Experimentally, ZrSe2 (P-3m1) at ambient pressure has a band gap of 1.12 eV (single crystal, optical absorption). ZrSe2 (zirconium diselenide) (P-3m1) (at 3 GPa) was studied in DFT-PBE, where its computed VBM–CBM gap equals 0.00 eV. In2GaP3 (Cm) was studied in DFT-PBE, where its longitudinal acoustic velocity (polycrystalline average) equals 5.006 km/s, its S-wave velocity of the polycrystalline material equals 2.832 km/s and its elastic-constant Debye temperature TD equals 322.9 K. A sheet of C (carbon) (in-plane εxx = εyy = +2.4%) was studied in DFT-PBEsol, where its computed VBM–CBM gap equals 0.00 eV. Within DFT-PBE, CdInAlO4 (R3m) (shear strain of +4.5% between the [11-20] and [0001] directions) is found to have an electron effective mass m* of 0.21 m_e. Within DFT (LDA), β-TaNO (P21/c) (+1.5% strain applied along the [100] axis) (remark: doubtful) is found to have a hole effective mass (harmonic mean over directions) of 1.163 m_e. Within DFT-PBE, Ti3Co3SiGe2 (P-62c) is found to have a cell volume per atom of 13.5 Å³ per atom. Pt3Au (Pm-3m) was studied in DFT-PBE, where its formation enthalpy equals 0.06 eV/atom. Within DFT-PBE, Pt2Ni3Cu5 (C2/m) is found to have a distance from nickel to the closest atom in its first coordination shell of 2.559 Å and a d_max from Ni to its first coordination shell of 2.620 Å. CdHgI4 (P-4m2) was studied in r2SCAN+rVV10, where its hole effective mass (harmonic mean over directions) equals 0.581 m_e. NaLi5P2 (P3m1) was studied in DFT-PBEsol, where its electron effective mass m* equals 0.34 m_e. Ti4CoAl7 (Imm2) was studied in DFT-PBE, where its d_max from Ti to its first coordination shell equals 3.025 Å. Co4GeSi3 (R3) ((0001)-plane biaxial strain: +0.5%) was studied in DFT-PBEsol, where its computed VBM–CBM gap equals 0.00 eV. rock salt hafnium monocarbide was studied in DFT-PBEsol (remark: without LO-TO splitting), where its highest phonon wavenumber at q = 0 (without LO–TO splitting) equals 456 cm-1. Within DFT (r2SCAN), Th3B2C3 (P2/m) is found to have a distance from thorium to the closest atom in its first coordination shell of 2.513 Å and a d_max from Th to its first coordination shell of 3.066 Å. In experiments on Nb2O5 (C2/c), the volume is 11.91 Å³/atom (diffraction). Within SevenNet-0 (machine-learned potential), Nb2O5 (I4/mmm) is found to have a cell volume per atom of 19.7 Å³ per atom. Within PET-OMat-S (machine-learned potential), HgCd3S3Se (P3m1) is found to have an incompressibility of 50 GPa. Within rVV10, LaNi2Sn2 (I4/mmm) is found to have a N(E) within ~0.2 eV of EF of 0.800 states/eV per atom. Within DFT-PBE, HfVGa4 (Pmmm) is found to have a N(E) within ~0.2 eV of EF of 0.505 states/eV per atom, a spin polarization P close to the Fermi level of 15.09 % and a largest local spin magnetic moment μ_spin of 0.826 Bohr magnetons. Within DFT-PBEsol, CoNi2GeSi2 (Pm) is found to have a distance from germanium to the closest atom in its first coordination shell of 2.338 Å and a d_max from Ge to its first coordination shell of 2.701 Å. Within DFT-PBE, SiGeO4 (Cmmm) is found to have an εs of 13.4. Within rVV10, WMo3Se8 (P-6m2) is found to have a hole effective mass (harmonic mean over directions) of 1.037 m_e. Al2GeSiO7 (Cm) was studied in revPBE, where its electron effective mass m* equals 0.46 m_e. Within PET-OMat-S (machine-learned potential), HfTaNbN3 (I4mm) is found to have a formation enthalpy of -1.26 eV/atom. Within PW91, a sheet of AuInTe2 is found to have a vacuum work function of 4.33 eV.